Computed values

Within r2SCAN, UBi2O6 (P-3m1) (+3% biaxial strain in the (0001) plane) is found to have a cell volume per atom of 14.3 A^3/atom.
Within PBEsol, Sn5SSe3Te (I4mm) (at 0.5 GPa) is found to have a cell volume per atom of 26.7 A^3/atom.
Within r2SCAN, Pt2In (P63/mmc) is found to have a cell volume per atom of 16.9 A^3/atom.
Within PBEsol, Li2HgGeS3Se (P1) (P1 order with 50% unlike pairs) is found to have a cell volume per atom of 22.0 A^3/atom.
Nb2Pt3S4Se6 (P3m1) was studied in rev-vdW-DF2, where its cell volume per atom equals 20.8 A^3/atom.
Co3As (Pm-3n) was studied in SevenNet-0 (machine-learned potential), where its cell volume per atom equals 11.5 A^3/atom.
Within HISS, CaZrN2 (R-3m) is found to have a cell volume per atom of 13.1 A^3/atom.
Y3Pd2In3 (P-62m) was studied in r2SCAN+D3(BJ), where its cell volume per atom equals 22.9 A^3/atom.
Within rev-vdW-DF2, TeAs2 (P-3m1) (at 1 GPa) is found to have a cell volume per atom of 24.5 A^3/atom.
WMoSSe3 (Pm) (-0.8% uniaxial strain along [010]) was studied in MACE-MPA-0+D3(BJ) (machine-learned potential), where its cell volume per atom equals 19.9 A^3/atom.
Cd6S5Se (R3m) (at 0.5 GPa) was studied in Stillinger-Weber (force field), where its cell volume per atom equals 25.1 A^3/atom.
When unstrained AgSb2F12 (P-1) is measured, the volume is 14.65 Å³/atom (diffraction). Within rVV10, silver(II) hexafluoroantimonate (AgSb2F12) (P-1) (-0.8% biaxial strain in the (001) plane) is found to have a cell volume per atom of 14.3 A^3/atom.
ZrNbInC (P-3m1) was studied in MACE-MPA-0 (machine-learned potential), where its cell volume per atom equals 17.3 A^3/atom.
Within PBEsol, Ni7Sb (P-6m2) is found to have a cell volume per atom of 11.4 A^3/atom.
Within SevenNet-l3i5 (machine-learned potential), InCuTiCl6 (P312) is found to have a cell volume per atom of 27.3 A^3/atom.
Experiment gives C10H14O4Pt (P-1) a volume of 9.54 Å³/atom (200 K, diffraction). C10H14O4Pt (P-1) was studied in r2SCAN+D3(BJ), where its cell volume per atom equals 9.1 A^3/atom.